Calculated properties

DFT-LDA run on rhombohedral Tl₃AsS₃ (R3m), +1.6% isotropic strain within the (0001) plane finished: volume = 24.5 A^3/atom; vs measured: unstrained Tl3AsS3 (R3m): volume = 26.41 Å³/atom (diffraction)
rev-vdW-DF2 run on monoclinic V₂S₅ (P2₁/m) finished: volume = 19.9 A^3/atom
GGA-PBEsol run on CrVO4-type VInO₄, +2% isotropic strain within the (001) plane finished: volume = 13.9 A^3/atom; vs measured: unstrained VInO4 (Cmcm): volume = 13.53 Å³/atom (diffraction)
MACE-MPA-0 (machine-learned potential) run on trigonal Cu₂Fe₃ (P3̄m1) finished: lowest zone-centre optic mode frequency (negative when imaginary) = 27.21 1/cm
LAK run on rhombohedral ordered AlAs₀.₇₅Sb₀.₂₅ (R3m) finished: computed Eg^dir = 1.336 eV
r²SCAN run on tetragonal Al₃CuP₂Te₂ (P4̄m2) finished: modulus of rigidity (Hill average) = 36.22 GPa, Young's modulus E in the Hill approximation = 93.06 GPa, elastic modulus C11 = 131.0 GPa, elastic modulus C12 = 32.30 GPa, elastic modulus C13 = 54.83 GPa
GGA-PBEsol run on tetragonal Co₅Y₂P₂ (P4/mmm) finished: near-Fermi-level density of states (DOS, window half-width ≈ 0.2 eV) = 0.628 states/eV per atom, near-EF spin polarization = -30.03 %, maximum atom-resolved spin moment = 0.453 μ_B
rSCAN run on monoclinic ordered Rb₀.₅K₀.₅O₃ (C2/m) finished: near-Fermi-level density of states (DOS, window half-width ≈ 0.2 eV) = 1.559 states/eV per atom